Calculations on orthorhombic Mn₂RuPtSb₂ (Pmn2₁, #31) with optB88-vdW yield a net spin moment of 1.1 Bohr magnetons per atom. With DFT-PBEsol, we obtain for orthorhombic KScTi₂O₆ (Pmm2, #25) a theoretical energy gap of 3.0 eV. With PET-OMat-S (machine-learned potential), we obtain for monoclinic RuNiGe₂ (P2₁, #4) a polycrystalline shear modulus in the Voigt-Reuss-Hill approximation of 61.59 GPa and an aggregate Young's modulus Y (VRH) of 163.0 GPa. Calculations on trigonal InGaN₂ (P3m1, #156) with revTPSS yield a volume per atom of 14 A^3/atom. Calculations on tetragonal Pb₅Se₄Te (I-4m2, #119) with DFT-PBEsol yield an E_f of -0.2 eV per atom. Calculations on B2 AlPd (Pm-3m) with revPBE (remark: without LO-TO splitting) yield a highest-frequency Γ mode without LO–TO splitting of 221 1/cm. Calculations on monoclinic SnCO₄ (C2/m, #12) with DFT-PBE yield a volume per atom of 14 A^3/atom. With SevenNet-l3i5 (machine-learned potential), we obtain for trigonal Cd₂SSe (P3m1, #156) (ε_biax = +2.25% in the (0001) plane) (remark: without LO-TO splitting) a highest-frequency Γ mode without LO–TO splitting of 235 1/cm. With DFT-PBE, we obtain for cubic TiWNi₄ (F-43m, #216) a volume per atom of 12 A^3/atom. With DFT-PBEsol, we obtain for orthorhombic WMoO₆ (Amm2, #38) (ε_biax = -1% in the (001) plane) a largest Mo–ligand distance in the first coordination shell of 1.873 Å and a strain along the (001) plane normal of 1.028 %. Calculations on MoReS3Se (P3m1) with r2SCAN+rVV10 yield a density of states N(E) averaged over approximately EF ± 0.2 eV of 0.367 states/eV per atom, a spin polarisation in the vicinity of the Fermi level of 60.95 % and a largest atomic spin magnetic moment of 0.744 μB. Calculations on trigonal InGa₃Se₂S₂ (P3m1, #156) (ε_biax = +3.6% in the (10-10) plane) with PBE+D3(BJ) yield a theoretical minimum vertical band gap of 0.727 eV. Calculations on trigonal HfZrVSe₆ (P3m1, #156) with DFT (LDA) yield a net spin moment of 0.1 Bohr magnetons per atom. With DFT-PBEsol, we obtain for cubic BaSrFeBiO₆ (F-43m, #216) an E_f of -2.0 eV per atom. With DFT-HSE06, we obtain for orthorhombic SnGeSi₂O₈ (Pmmm, #47) a theoretical energy gap of 4.3 eV. Calculations on hcp hafnium with TPSS yield a theoretical energy gap of 0.0 eV. Experiment gives Hf (P63/mmc) a band gap of 0 eV (a metal, no gap). With MACE-MPA-0+D3(BJ) (machine-learned potential), we obtain for monoclinic BiIn₃SeTe₅ (Cm, #8) (remark: without LO-TO splitting) a highest-frequency Γ mode without LO–TO splitting of 144 1/cm. Calculations on monoclinic Ga₄Se₃Te₃ (P2/m, #10) with SevenNet-l3i5 (machine-learned potential) (remark: doubtful: it includes the strain energy of another functional's geometry) yield an E_f of -0.3 eV per atom. With DFT-PBE, we obtain for tetragonal LuTaN₂F₂ (P-4m2, #115) a ρ of 9.633 g/cm³, a unit-cell edge length a of 3.633 Å and a lattice parameter c of 5.511 Å. Calculations on tetragonal yttrium niobate (YNbO₄) (P-4m2, #115) with SevenNet-0+D3(BJ) (machine-learned potential) yield a softest optical mode frequency at q = 0 (negative if unstable) of -108.7 1/cm. With DFT-r2SCAN, we obtain for tetragonal thorium diarsenide a ρ of 8.721 g/cm³, an average distance from each atom to its closest neighbor of 2.959 Å, a unit-cell edge length a of 4.106 Å, a lattice parameter c of 8.624 Å and an As-site bond distance averaged over the first neighbor shell of 3.027 Å. In experiments on it, a = 4.086, c = 8.575 Å (Cu2Sb type). With DFT-r2SCAN, we obtain for orthorhombic Pb₃HfTi₂O₉ (Pmm2, #25) an E_f of -2.7 eV per atom. Calculations on trigonal Bi₂Sb₄Te₉ (P-3m1, #164) (ε_biax = -4.5% in the (0001) plane) with r2SCAN+D3(BJ) yield an E_strained − E_unstrained of 34.38 meV per atom and an average in-plane normal stress (+ tensile, − compressive) of -3.833 GPa. Calculations on CdHg2Se3 (Cm) with Stillinger-Weber (force field) yield a polycrystalline shear modulus in the Voigt-Reuss-Hill approximation of 22.53 GPa and an aggregate Young's modulus Y (VRH) of 59.09 GPa.